Cd1 Mg3 O6 Zn2 (P3m1, no. 156) was studied in sX-LDA, where its theoretical energy band gap equals 1.93 eV.
Within PBEsol, V2Cu (P21/m) is found to have a theoretical energy band gap of 0.00 eV.
Within HSE06, C1 N2 Nb2 Ti1 (I4/mmm, no. 139) is found to have a theoretical energy band gap of 0.00 eV.
Within HSE06, Cs2 Mg2 S4 Sr1 (C2/m, no. 12) ((001)-plane biaxial strain: +1.6%, cell clamped out of plane) is found to have a theoretical energy band gap of 3.60 eV.
vacancy-ordered double perovskite Rb2SnCl6 was studied in GW (G₀W₀@HSE06), where its theoretical energy band gap equals 5.66 eV. When it is measured, the optical gap is 4.42 eV (powder, diffuse reflectance).
Within HSE06, Al1 Ga1 P1 Sb1 (P-4m2, no. 115) (at 4.5 GPa) is found to have a theoretical energy band gap of 1.05 eV.
O6 Sr1 Ta2 (C2/m, no. 12) was studied in RS-DDH, where its theoretical energy band gap equals 6.73 eV. In experiments on O6 Sr1 Ta2 (Pnma), the band gap is 4.4 eV (powder, diffuse-reflection absorption spectroscopy).
PdInAu2Sn2 (R3m) was studied in r²SCAN, where its theoretical energy band gap equals 0.00 eV.
Within MS2, Al2 Ga1 In1 N4 (R3m, no. 160) is found to have a theoretical energy band gap of 1.12 eV.
Within HSE06, beta-Sn (-2% (110) biaxial strain) is found to have a theoretical energy band gap of 0.00 eV. In experiments on unstrained Sn (I41/amd), the band gap is 0 eV (a metal, no gap).
Within DD-PBE0, Rb2GaScO4 (P2/m) (on the lattice of K2GaScO4) is found to have a theoretical energy band gap of 5.89 eV.
Within DD-PBE0, Cd1 S4 Se2 Zn5 (P3m1, no. 156) is found to have a theoretical energy band gap of 2.64 eV.
MgAg2SnS4 (I-42m) was studied in HSE06, where its theoretical energy band gap equals 1.64 eV.
TiCoCuAl (Pmmm) was studied in HISS, where its theoretical energy band gap equals 0.00 eV.
Cd1 Se5 Sn4 (I4/m, no. 87) was studied in r²SCAN, where its theoretical energy band gap equals 0.00 eV.
Hg1 S2 Te2 Zn3 (R3m, no. 160) was studied in SCAN0, where its theoretical energy band gap equals 0.91 eV.